{"formula": "Ti4NiAg", "sg": "P4/mmm", "case": "no spin", "xc": "r2SCAN", "volume [Å³/atom]": 15.8}
{"formula": "monoclinic La24HfTi11O60 (lanthanum hafnium titanium oxide)", "sg": "Pm", "xc": "HSE06", "theoretical band gap with spin-orbit coupling [eV]": 5.13}
{"formula": "ScTi4N6", "sg": "Cmcm", "case": "(154) surface", "xc": "r2SCAN", "surface energy [J/m2]": 2.01}
{"formula": "skutterudite Ir2Sn3S3", "xc": "HSE06", "theoretical band gap [eV]": 1.31}
{"formula": "thortveitite-type cadmium pyroarsenate", "xc": "HSE06", "theoretical least direct gap [eV]": 4.17}
{"formula": "cubic Ca6PbO8 (calcium lead oxide)", "sg": "Fm-3m", "xc": "r2SCAN", "electronic permittivity by r2SCAN": 3.55}
{"formula": "orthorhombic TaNbO5 (tantalum niobium oxide)", "sg": "Pnma", "xc": "HSE06", "net moment [μB/atom]": 0.00}
{"formula": "AgCuHgSiSe4", "sg": "Pc", "xc": "r2SCAN+rVV10", "net moment [μB/atom]": 0.00}
{"formula": "(100) calcium-ferrite-type CaGa2O4 surface", "sg": "Pnma", "xc": "r2SCAN", "ionization energy [eV]": 4.36}
{"formula": "orthorhombic BaNd2O4 (barium neodymium oxide)", "sg": "Pnma", "xc": "r2SCAN", "remark": "without LO-TO splitting", "top optical phonon [cm-1]": 562}
{"formula": "hexagonal Zr-Mn-Os compound Zr2Mn3Os", "sg": "P63/mmc", "xc": "r2SCAN", "density [g/cm³]": 9.24, "energy above competing phases [meV/atom]": -21, "cohesive energy [eV/atom]": 5.18, "states at Fermi level [per eV per atom]": 0.83}
{"formula": "monoclinic KAg2PrI6 (potassium silver praseodymium iodide)", "sg": "C2", "xc": "r2SCAN+rVV10", "volume [Å³/atom]": 39.9}
{"formula": "(011) double perovskite calcium orthotellurate surface", "xc": "r2SCAN", "surface energy [J/m2]": 1.26}
{"formula": "BeCdSi2As4", "sg": "I-4", "xc": "DD-RSH-CAM", "theoretical band gap by DD-RSH-CAM [eV]": 1.79}
{"formula": "ecandrewsite (zinc metatitanate)", "case": "neutral vacant Ti site", "xc": "r2SCAN", "change of the net moment by a vacancy [μB]": 0.00}
{"formula": "(120) orthorhombic tetraindium tritelluride surface", "sg": "Pnnm", "xc": "r2SCAN+rVV10", "surface energy [J/m2]": 0.45}
{"formula": "Li4Ge5O12", "sg": "P-1", "xc": "r2SCAN", "energy of formation [eV/atom]": -2.00}
{"formula": "Pt5B2", "sg": "C2/c", "xc": "r2SCAN+rVV10", "bulk modulus [GPa]": 251}
{"formula": "monoclinic HfZrCoAs (hafnium zirconium cobalt arsenide)", "sg": "P21/m", "xc": "r2SCAN", "bulk modulus [GPa]": 144}
{"formula": "HgZn7Sn8As16", "sg": "I-4", "case": "(213) surface", "xc": "r2SCAN", "surface energy [J/m2]": 0.73}
{"formula": "rhombohedral InGeSe3", "sg": "R-3", "xc": "vdW-DF3-opt2", "density [g/cm³]": 5.52, "energy above competing phases [meV/atom]": -34}
{"formula": "triclinic Y-Pd-Au compound YPd4Au7", "sg": "P-1", "xc": "r2SCAN", "volume [Å³/atom]": 17.2}
{"formula": "orthorhombic Lu-Cu-Ga compound LuCuGa2", "sg": "Cmcm", "xc": "r2SCAN", "net moment [μB/atom]": 0.00}
{"formula": "monoclinic Ta2PtSe7 (tantalum platinum selenide)", "sg": "C2/m", "case": "(401) slab", "xc": "r2SCAN+rVV10", "surface energy [J/m2]": 0.24}
{"formula": "tetragonal HgLiAsO4", "sg": "I-4", "xc": "optB86b-vdW", "density [g/cm³]": 5.54, "energy above competing phases [meV/atom]": 40}
{"formula": "rhombohedral Sc-Zr-Mn-Ni compound ScZrMnNi3", "sg": "R3m", "xc": "r2SCAN", "energy of formation [eV/atom]": -0.40}
{"formula": "orthorhombic Dy-Ni-Ga compound Dy3Ni3Ga8", "sg": "Immm", "xc": "r2SCAN", "remark": "4f moments left out", "net moment [μB/atom]": 0.00}
{"formula": "shandite-type Sn2Ni3S2", "xc": "r2SCANh", "theoretical band gap [eV]": 0.00, "measured": "band gap 0 eV (metallic, no gap)"}
{"formula": "orthorhombic Y-Zn-Al compound Y4Zn3Al", "sg": "Pmmm", "xc": "r2SCAN", "bulk modulus [GPa]": 66}
{"formula": "orthorhombic CaGaO4B", "sg": "Ccc2", "xc": "HSE06", "theoretical least direct gap [eV]": 5.90}
{"formula": "monoclinic SrSiN2", "sg": "P21/c", "xc": "r2SCAN+rVV10", "theoretical band gap [eV]": 3.33, "measured": "band gap 4.2 eV (powder, diffuse reflectance)"}
{"formula": "orthorhombic GdCuSi2 (gadolinium copper silicide)", "sg": "Cmcm", "xc": "r2SCAN", "energy of formation [eV/atom]": -0.62}